compound  symmetry  theory  theoretical electronic band gap [eV]  measured
RbSeO2F  P21/m  HSE06  5.0  -
KAs2F7  Fmm2  HSE06  5.6  -
β-sodium aluminum dioxide  -  r2SCAN  4.6  -
thorium(IV) selenide  Pnma  HSE06  1.2  -
indium(II) sulfide  Pbca  an optimally tuned hybrid with spin-orbit coupling  2.5  InS (β, orthorhombic, Pnnm): band gap 2.07 eV (indirect)
Li7SbS6  R3  HSE06  1.8  -
Na2Al2Si3O10·2H2O  Fdd2  r2SCAN  5.3  -
Li3CuTiSe4  P-42m  HSE06  2.4  -
TlVO2(SeO3)  Pna21  r2SCAN  2.6  -
perovskite lanthanum tantalum oxynitride  Imma  r2SCAN  0.9  LaTaON2 (alloy, C2/m): band gap 1.9 eV (optical measurement)
RbSb2(PO4)(SO4)2  P-1  r2SCAN  4.7  -
barium platinum selenide (BaPtSe)  P213  HSE06  0.9  -
Ti2SnO5  P21/c  HSE06  2.8  -
cesium thorium bromide (Cs2ThBr6)  P-3m1  HSE06  5.3  -
Pb6B10O21  P-1  G0W0 with spin-orbit coupling  5.1  -
potassium niobium sulfide (KNbS2)  P63/mmc  HSE06  1.3  -
Rb2AgBi  P63/mmc  HSE06  0.0  -
hafnium zirconate  P-1  r2SCAN  4.3  -
GeSO4  Pnma  r2SCAN+rVV10  5.1  -
Ba2ZnTeO6  R-3m  r2SCAN  2.8  band gap 3.52 eV (12-layer polytype, powder, UV-visible absorption)
rubidium mercury scandium telluride (RbHgScTe3)  Cmcm  HSE06  1.5  -
lead bismuth oxide (Pb4Bi2O7)  Fmm2  r2SCAN+rVV10  1.9  -
rubidium actinium oxide (RbAcO2)  P63/mmc  HSE06  4.2  -
Li5TaSi2O9  P4mm  G0W0 with spin-orbit coupling  6.0  -